In3Au [#139] by optB88-vdW (remark: doubtful: it includes the strain energy of another functional's geometry) → E_f 0.01 eV atom⁻¹
W3Ti3SiGe2 [#189] by DFT (PBE) → E_f -0.38 eV atom⁻¹
Al3GaPSb2As [#6] by hybrid DFT (HSE06) → theoretical energy band gap 1.41 eV
W4GeSi7 [#6] by PET-OMat-S (machine-learned potential) → bulk modulus 209 GPa
SnSi3CGe3 [Cm], -0.75% biaxial strain in the (010) plane by DFT (PBEsol) → mean atomic volume 19.3 Å³/atom
zinc-blende InP [F-43m] by PBE+D3(BJ) → mean atomic volume 25.8 Å³/atom [experimental value: volume 25.03 Å³/atom (diffraction)]
PtSnSSe3 [#6] by rev-vdW-DF2 → mean atomic volume 22.8 Å³/atom
Be3HgS2Se2 [#25], (010) in-plane biaxial strain of -1% by PBEsol+D3(BJ) (remark: doubtful) → orientationally averaged effective hole mass (harmonic average) 0.625 m_0
HfPb3F10 [#47] by DFT (PBE) → mean atomic volume 14.5 Å³/atom
GeTeO4 [#65] by DFT (PBE) → electron effective mass 0.86 m_0
cubic Li3Bi [Fm-3m] by PET-OMat-S (machine-learned potential) → GH 19.55 GPa, E_VRH 47.35 GPa, stiffness matrix element C11 36.43 GPa, stiffness matrix element C12 22.71 GPa, stiffness matrix element C44 38.10 GPa, ν_VRH 0.211
MgCd3Se2Te2 [P3m1] by DFT (LDA) → orientationally averaged effective hole mass (harmonic average) 0.266 m_0
ScAlO3 [R32], on the lattice of GaAlO3 by DFT (PBEsol) (remark: doubtful) → electron effective mass 5.14 m_0
BST 50/50 (BaSrTi2O6) [#160] by DFT (PBE) → theoretical minimum direct band gap 2.085 eV [experimental value: BaSrTi2O6 (alloy, Pm-3m): smallest direct gap 3.96 eV (film, optical transmittance)]
Ti2ZrBa3O9 [#25], at 3 gigapascals by r2SCAN+rVV10 (remark: doubtful) → orientationally averaged effective hole mass (harmonic average) 1.317 m_0
Ni3PdGeSi3 [Pm], on the lattice of Pt3PdGeSi3 by DFT (PBE) → electronic density of states near the Fermi level (within about 0.2 eV) 0.323 states/eV per atom
TaRuIrCo [Pmmm], +1.6% uniaxial strain along [100], other dimensions held by DFT (PBEsol) → electronic density of states near the Fermi level (within about 0.2 eV) 0.863 states/eV per atom, average electron speed at the Fermi level 3.898 10⁵ m/s, E_strain 4.402 meV per atom, uniaxial stress σ (positive in tension) 6.690 GPa
famatinite Cu3SbS4, (100) in-plane biaxial strain of -1.5% by DFT (r2SCAN) → electronic density of states near the Fermi level (within about 0.2 eV) 0.136 states/eV per atom, E_strain 2.458 meV per atom, half-trace of the in-plane stress tensor (compression negative) -1.323 GPa
indium(II) telluride (InTe) [#194], same cell size and shape as InSe by PBE+D3(BJ) (remark: doubtful) → stiffness matrix element C44 14.89 GPa, ν_VRH 0.359
HfTa2V4N7 [C2/m] by SevenNet-0 (machine-learned potential) (remark: without LO-TO splitting) → highest-frequency Γ mode without LO–TO splitting 538 cm⁻¹
Mg2TiSiO6 [R3] by DFT (PBE) → E_f -2.77 eV atom⁻¹
TiCe2O6 [#164], same cell size and shape as Ce2ZrO6 by DFT (PBE) → electron effective mass 8.35 m_0
PdCo [#12], (100) in-plane biaxial strain of -0.5% by MEAM (force field) → mean atomic volume 12.9 Å³/atom
Ni [Fm-3m], started as Fmmm by ADP (force field) → GH 85.37 GPa, E_VRH 221.3 GPa, stiffness matrix element C11 242.1 GPa, stiffness matrix element C12 150.7 GPa, stiffness matrix element C44 129.5 GPa, total energy with respect to the face-centered cubic phase 0.00 meV per atom [experimental value: shear modulus 75.8 GPa (fcc), Young's modulus 210 GPa (approximate), C11 246.5 GPa (cubic, single crystal, 298 K), C12 150.8 GPa (fcc), C44 123 GPa (single crystal, mean of published measurements)]
AlGaScN3 [#156] by GLLB-SC → electron effective mass 0.55 m_0
NbIr2FeO8 [#44] by DFT (PBEsol) → mean atomic volume 10.4 Å³/atom
open-framework elemental silicon (Si24) by vdW-DF-C09 → S-wave velocity of the polycrystalline material 4.557 km s⁻¹, elastic-constant Debye temperature TD 537.4 K [experimental value: Si (Fd-3m): transverse speed of sound 5.34 km/s, Debye temperature 658 K (value at 0 K)]
rutile hafnium(IV) oxide, (001) in-plane biaxial strain of +1% by PET-MAD-S 1.6+D3(BJ) (machine-learned potential) → E_strain 2.882 meV per atom, half-trace of the in-plane stress tensor (compression negative) 3.641 GPa
NbTaCN [#123], (100) in-plane biaxial strain of +1.2% by revPBE → theoretical energy band gap 0.00 eV
Cu2O [Pn-3m], +3% biaxial strain in the (111) plane, other dimensions held by DFT (PBE) → average nearest-neighbor distance 1.897 Å, shortest Cu–neighbor distance in the first coordination shell 1.892 Å, distance from copper to the furthest atom in its first coordination sphere 1.901 Å
NiCoO2 [#166], (0001) in-plane biaxial strain of -2.4% by DFT (PBE) → mean atomic volume 9.1 Å³/atom
3C-SiC [F-43m], -1% biaxial strain in the (111) plane by GW (G0W0 from LDA) → theoretical energy band gap 2.23 eV [experimental value: unstrained SiC (F-43m): band gap 2.3 eV]